When AlGaTe₃ (Cc) is calculated with r2SCAN, the conduction-band effective mass is 0.24 m0. We ran WC on Ni substituting for Mo in scheelite-type BaMoO4 (I41/a) (1 in 4) and found that its total magnetization of the cell is 4 Bohr magnetons and its largest single-site spin moment (m_max) is 1.392 Bohr magnetons. We ran MACE-MPA-0 (machine-learned potential) on a (110)-oriented In₂SbTe surface (P4/mmm) (12.2 Å thick film) and found that its surface energy is 0.2 J/m2. When the (100) surface of Zr4N5 (I4/m) (7.2 Å film) is calculated with MACE-MPA-0 (machine-learned potential), the surface energy is 1.6 J/m2. When Ta₃CN₂ (P6̄m2) is calculated with HISS, the average DOS within approximately ±0.4 eV of the Fermi level is 0.292 states/eV per atom. When a (110) surface slab of InZnY₂ (ca. 10 Å thick, outermost indium exchanged for lead) is calculated with HSE06, the computed band gap Eg is 0.0 eV. When Sb on a lattice site (Sb_W) in W (tungsten) (substituted fraction x = 1/32) is calculated with r2SCAN (remark: doubtful), the ΔE_sub is 1.9 eV. We ran HSE06 on Cu₂Ca₃ (P4/mbm) and found that its average DOS within approximately ±0.4 eV of the Fermi level is 0.567 states/eV per atom. When undoped MoMgBa2O6 (Fm-3m) is measured, the band gap is 2.7 eV (powder, diffuse reflectance). We ran HSE06 on Mg-site Ca (Ca_Mg) in double perovskite MoMgBa₂O₆ (substituted fraction x = 1/4) and found that its computed width of the largest electronic gap close to EF is 3.425 eV and its computed occupied-unoccupied gap is 3.425 eV. We ran HSE06 on a neutral Zr vacancy (3-fold site) in Zr4C3P (R-3m) (32-atom cell) and found that its average DOS within approximately ±0.4 eV of the Fermi level is 0.193 states/eV per atom. Experimentally, undoped Sb2Te3 (tetradymite, R-3m) has a band gap of 0.3 eV (298 K). We ran HSE06 on Sb-site Cd (Cd_Sb) in Sb₂Te₃ (antimony telluride) (Fdd2) (substituted fraction x = 1/12) and found that its computed width of the largest electronic gap close to EF is 0.651 eV and its computed occupied-unoccupied gap is 0.000 eV. When a neutral O vacancy (next to 1 Rh and 2 Ta) in RhTaO4 (P2/c) (48-atom cell, from the pure elements) is calculated with WC (remark: doubtful: it includes the strain energy of another functional's geometry), the E_f is 4.9 eV.